Calculated properties

formula, space group, case, lab value, functional, remark, result
ZnSnPAs, #24, -, -, SevenNet-l3i5 (machine-learned potential), -, minimum optical phonon frequency ω_min at the Γ point (imaginary modes negative) 69.41 cm⁻¹
Ag2P, #191, -, -, MACE-MPA-0 (machine-learned potential), -, V/N 17.7 A^3/atom
Hf2TiVO8, #8, "ε_[001] = -0.75%, uniaxial", -, CHGNet 0.3.0+D3(BJ) (machine-learned potential), -, V/N 13.2 A^3/atom
Al3AsSb2, I-4m2, -, -, LDA, doubtful, low-frequency dielectric constant 13.0
Ag5Pb2O6, #162, "ε_[0001] = -3.6%, uniaxial", unstrained Ag5Pb2O6 (P-31m): volume 15.13 Å³/atom (diffraction), vdW-DF-C09, -, V/N 15.2 A^3/atom
R-Nb2O5, -, "(001)-plane biaxial strain: +2%, cell clamped out of plane", -, LDA, -, total energy per atom referenced to zero strain 16.71 meV atom⁻¹; average in-plane stress (tensile positive) 9.454 GPa
HfZr2TaO8, #21, -, -, PBEsol, -, V/N 13.8 A^3/atom
In3P2Sb, #119, at 1.5 GPa, -, PBE0, -, calculated lowest direct band-gap energy E_dir 1.322 eV
Na3TlF6, #225, -, -, r2SCAN, -, effective mass of electrons 0.66 mₑ
Ba2LaNbO6, #12, -, "volume 15.61 Å³/atom (300 K, diffraction)", AM05, -, V/N 16.0 A^3/atom
CrH2, Fm-3m, -, -, PBE, not the ground state, compression modulus 172 GPa
WC-type VN, #187, -, "VN (Fm-3m): volume 8.82 Å³/atom (293 K, diffraction)", CHGNet 0.3.0 (machine-learned potential), -, V/N 8.6 A^3/atom
In3As2Sb, #8, -, -, r2SCAN, -, V/N 30.7 A^3/atom
Cu4OS, #215, "ε_[111] = +1%, uniaxial", -, HSE06, -, calculated lowest direct band-gap energy E_dir 2.389 eV
In3P2As, I-4m2, -, -, GFN1-xTB (tight binding), -, G_H 20.12 GPa; Hill-averaged Young's modulus 54.50 GPa; elastic constant C11 94.30 GPa; elastic constant C12 39.95 GPa; elastic constant C13 52.88 GPa; elastic constant C33 81.51 GPa
Al3GaSb2As2, #42, -0.8% (001) biaxial strain, -, PBE, -, distance from As to its farthest first-shell neighbor 2.537 Å; ε_zz (z normal to the (001) plane) 0.725 %
Ca2CoSi2O7, P-421m, spins alternating (100) planes, "Ca2CoSi2O7 (P-421m): ordered moment 3.1 μB (for Co, give or take 0.2, at 2 K, by neutron diffraction, on a single crystal)", LDA, -, maximum spin magnetic moment on a single atom 2.482 μ_B
Sc2InAlO6, R3, -, -, PBE, -, V/N 11.4 A^3/atom
SnSi5C3Ge3, Cm, -, -, GFN1-xTB (tight binding), -, V/N 16.3 A^3/atom
Mg2Zn3S5, #160, +1.5% (0001) biaxial strain, -, PBE, -, effective mass of electrons 0.20 mₑ
AuCuMn2Sb2, #8, -, -, MACE-MPA-0 (machine-learned potential), -, G_H 16.70 GPa; Hill-averaged Young's modulus 46.05 GPa
WMoN2, #156, -0.75% (0001) biaxial strain, -, LDA, -, density of states within about 0.4 eV of the Fermi energy 0.387 states/eV per atom; average in-plane stress (tensile positive) -5.311 GPa
RuNi2Si6, #164, -, -, MACE-MPA-0 (machine-learned potential), without LO-TO splitting, maximum zone-center phonon frequency (no LO-TO splitting) 327 cm⁻¹
In5Sb4Bi, #44, +0.75% (001) biaxial strain, -, PET-OMat-S (machine-learned potential), -, total energy per atom referenced to zero strain 0.452 meV atom⁻¹; average in-plane stress (tensile positive) 0.267 GPa